Calculated properties

Compound, Space group, System, Functional, Result, observed
NiAuGa4, P4/mmm, "(101) surface, treated as non-magnetic", r²SCAN, surface energy 1.0 J/m2, -
Sc3PdCu8, R-3m, spin-orbit: if heavy, "phonons alone in r²SCAN, at 300 K", "phonon-limited resistivity at 300 K 28.84 μΩ cm; mean free path of electrons at 300 K in r2SCAN, with any correction for spin-orbit coupling 4.6 nm", -
InSiS3, P-31m, -, r²SCAN+rVV10, computed least direct gap 2.38 eV, -
Zr3GaC4, Pm-3m, -, PBEsol with the coupling to phonons, Sommerfeld coefficient γ 10.20 mJ/(mol K²), -
ZrTi3N4, Cmmm, -, "phonons alone in r²SCAN, at 300 K", "mean free path of electrons at 300 K in r2SCAN, with any correction for spin-orbit coupling 3.3 nm; phonon-limited resistivity at 300 K in r2SCAN, with any correction for spin-orbit coupling 21.43 μΩ cm", -
AuSbF6, R-3, temperature: 300, Boltzmann equation in r²SCAN, "mean width of the phonons, as a share of their frequency, in r2SCAN at 300 K 47.7 %", -
Rb2AgPS4, P-1, -, HSE06+D3, computed band gap 3.7 eV, "band gap = 2.6 eV (298 K, diffuse reflectance)"
spinel ZnGa2O4, -, temperature: 300, HSE06, lattice thermal conductivity along c at 300 K by the Boltzmann equation in HSE06 23.32 W/(m K), "thermal conductivity = 22.1 W/(m K) (spinel, single crystal, 298 K)"
CuGa2AsTe2, I-4m2, -, HSE06, computed least direct gap 0.93 eV, -
Ni2MnTi3(PO4)6, R3, -, r²SCAN+U, largest atomic moment 4.12 μB; magnetisation 0.00 T; lead of parallel spins over the best other order -4 meV per magnetic atom, -
Bi2GeO5, Cmc21, -, DD-RSH-CAM with spin-orbit coupling, computed excess of the least direct gap over the band gap by DD-RSH-CAM 0.08 eV, -
YPt2B2C, I4/mmm, -, "the bands' velocities (r²SCAN, with PBEsol's spin-orbit correction)", "plasma energy in r2SCAN, with any correction for spin-orbit coupling 4.84 eV", -
CaCuSb, P63/mmc, -, rev-vdW-DF2, net moment 0.0 μB/atom, -
Cr4SiSe8, F-43m, -, r²SCAN, "share of the positive part of the expansion at 300 K that modes with a negative Grüneisen parameter cancel, by r2SCAN 0.00 %; mean linear thermal expansion at 300 K in the full quasi-harmonic approximation by r2SCAN 11.0 10⁻⁶/K", -
Sc2GeTe4, C2/m, -, "AMSET without the carriers' screening of phonons (r²SCAN's bands fitted to HSE06's, with spin-orbit coupling)", mobility of holes at 300 K by AMSET 41 cm²/(V s); peak power factor with holes at 300 K by AMSET 6.1 μW/(cm K²); Seebeck coefficient with 10¹⁹ holes per cm³ at 300 K by AMSET 247 μV/K; peak figure of merit with holes at 300 K for an assumed lattice 0.14; mobility of holes at 300 K by AMSET along the second-best axis 29 cm²/(V s); rate at which polar phonons scatter holes in the pure crystal at 300 K 79.8 per ps, -
La2ZnPdO6, P21/c, (11-3) surface, r²SCAN, surface energy 1.3 J/m2, -